When monoclinic In$_{5}$GaN$_{3}$As$_{3}$ (space group #8) is calculated with DFT (r2SCAN), the density of states within about 0.4 eV of the Fermi level is 0.127 states/eV per atom.
We ran hybrid DFT (HSE06) on Sr2Ca3Ni2 (space group C2/m) and found that its elastic Debye temperature is 203.7 K.
When Hf4Co3Au (space group Pm) (on the lattice of Hf4Pt3Au) is calculated with BEEF-vdW, the density of states within about 0.2 eV of the Fermi level is 0.843 states/eV per atom.
When Ce2Se2BrCl (space group P-4m2) (-1% uniaxial strain along [001]) is calculated with DFT (PBEsol), the magnetic moment is 0.32 μB per atom.
When Cr4ZrSe8 (space group P-3m1) is calculated with hybrid DFT (HSE06), the calculated band gap is 0.00 eV.
We ran r²SCAN+rVV10 on monoclinic MoSn$_{2}$S$_{4}$Se$_{2}$ (space group #12) and found that its density is 5.014 g/cm³, its mean distance to the nearest neighbour is 2.504 Å, its lattice constant a is 19.58 Å, its lattice constant b is 3.587 Å, its lattice constant c is 5.843 Å and its β of the conventional cell is 90.06 °.
We ran optPBE-vdW on HfGeO4 (space group Cm) and found that its volume is 13.2 Å³ per atom. Measurements on HfGeO4 (I41/a) find a volume of 10.34 Å³/atom (diffraction).
We ran DFT (PBEsol) on monoclinic SrCaIr$_{2}$O$_{6}$ (space group #12) (remark: doubtful) and found that its formation energy is -1.75 eV per atom.
We ran r²SCAN+SOC on TaW4Cr4 (space group I4/mmm) (-1% biaxial strain in the (001) plane) and found that its density of states within about 0.2 eV of the Fermi level is 0.487 states/eV per atom.
We ran hybrid DFT (HSE06) on orthorhombic PuSn$_{2}$ (space group #65) (remark: doubtful: it relaxed to a cell whose proportions differ from the given one's by over 8%) and found that its magnetic moment is 0.00 μB per atom.
We ran PET-OMat-S (machine-learned potential) on trigonal Mo$_{5}$S$_{6}$ (space group #163) and found that its formation energy is -0.45 eV per atom.
When 1T-hafnium(IV) sulfide is calculated with r²SCAN+D3(BJ) (remark: without LO-TO splitting), the highest zone-center phonon is 339 cm⁻¹. In the lab, it shows a highest zone-centre phonon of 336 cm⁻¹ (single crystal, Raman scattering).
When monoclinic C$_{8}$H$_{12}$ (space group #15) is calculated with PET-MAD-S 1.6+D3(BJ) (machine-learned potential), the lowest optical phonon at the zone centre (negative if imaginary) is 45.78 cm⁻¹.
We ran DFT (PBEsol) on Ti9In2GaN3 (space group P-3m1) and found that its formation energy is -1.03 eV per atom.
We ran DFT (r2SCAN) on V2Mn4GeSi (space group P4/mmm) and found that its elastic constant C33 is 461.3 GPa, its elastic constant C44 is 120.8 GPa, its Poisson's ratio (Hill average) is 0.283, its longitudinal speed of sound in a polycrystal is 7.436 km/s, its transverse speed of sound in a polycrystal is 4.090 km/s and its elastic Debye temperature is 602.4 K.
We ran DFT (r2SCAN) on cubic perovskite strontium molybdenum trioxide and found that its density of states within about 0.2 eV of the Fermi level is 0.364 states/eV per atom, its shear modulus (Hill average) is 90.75 GPa, its Young's modulus (Hill average) is 236.7 GPa, its elastic constant C11 is 377.0 GPa, its elastic constant C12 is 113.2 GPa and its elastic constant C44 is 70.38 GPa. In experiments on it, the shear modulus is 70 GPa (cubic perovskite).
We ran SevenNet-l3i5 (machine-learned potential) on cubic VNi$_{5}$ (space group #216) and found that its volume is 11.4 Å³ per atom.
When orthorhombic Ti$_{4}$PdCu (space group #65) is calculated with DFT (r2SCAN), the formation energy is -0.29 eV per atom.
When CoAs2O6 (space group P-31m) is calculated with hybrid DFT (HSE06), the largest spin moment on one atom is 2.769 μB. As measured, it has an ordered moment of 2.66 μB (for Co, low-temperature neutron powder diffraction).
When tetragonal HfTiO$_{4}$ (hafnium titanate) (space group #113) is calculated with PET-OMat-S (machine-learned potential), the volume is 11.7 Å³ per atom.
When tetragonal Ti$_{8}$CoPd$_{3}$ (space group #123) (+3% biaxial strain parallel to (110), zero out-of-plane strain) is calculated with DFT (PBEsol), the density of states within about 0.4 eV of the Fermi level is 0.887 states/eV per atom, the spin polarisation near the Fermi level is -0.73 %, the energy relative to the unstrained cell is 26.07 meV/atom and the mean in-plane stress, positive in tension is 8.930 GPa.
We ran MS-PBEl on rhombohedral Pt$_{3}$Al$_{4}$ (space group #166) (same cell size and shape as Rh$_{3}$Al$_{4}$) and found that its density of states within about 0.2 eV of the Fermi level is 0.333 states/eV per atom.
We ran DFT (r2SCAN) on orthorhombic CaWO$_{3}$ (space group #74) and found that its formation energy is -2.52 eV per atom.
We ran rVV10 on Ag2TeI6 (space group R-3) (remark: without LO-TO splitting) and found that its highest zone-center phonon is 139 cm⁻¹.
We ran MACE-MPA-0 (machine-learned potential) on tetragonal AgCuPS$_{4}$ (space group #82) and found that its lowest optical phonon at the zone centre (negative if imaginary) is 49.49 cm⁻¹.
When orthorhombic BiSbOS$_{2}$ (space group #36) is calculated with DFT (r2SCAN), the electron effective mass is 0.38 electron masses.
We ran hybrid DFT (HSE06) on monoclinic Cd$_{3}$Mg$_{3}$TeS$_{3}$Se$_{2}$ (space group #8) and found that its calculated band gap is 2.12 eV.
We ran rev-vdW-DF2 on Ti3STe5 (space group P3m1) (+3% biaxial strain in the (0001) plane) and found that its volume is 26.2 Å³ per atom.
We ran DFT (PBEsol) on tetragonal SrCaS$_{4}$ (space group #125) and found that its electron effective mass is 0.52 electron masses.
We ran HISS on YTaGa (space group P4/nmm) and found that its calculated band gap is 0.00 eV.
When tetragonal HfFe$_{6}$Ir (space group #123) is calculated with SevenNet-0 (machine-learned potential) (remark: doubtful: it relaxed to a cell whose proportions differ from the given one's by over 8%), the shear modulus (Hill average) is 28.54 GPa, the Young's modulus (Hill average) is 81.71 GPa, the elastic constant C11 is 239.0 GPa, the elastic constant C12 is 155.8 GPa, the elastic constant C13 is 199.8 GPa and the elastic constant C33 is 216.0 GPa.
When rhombohedral CsKIn$_{2}$F$_{6}$ (space group #146) (+1.6% isotropic strain within the (10$\bar{1}$0) plane) is calculated with DFT (PBEsol), the volume is 19.7 Å³ per atom.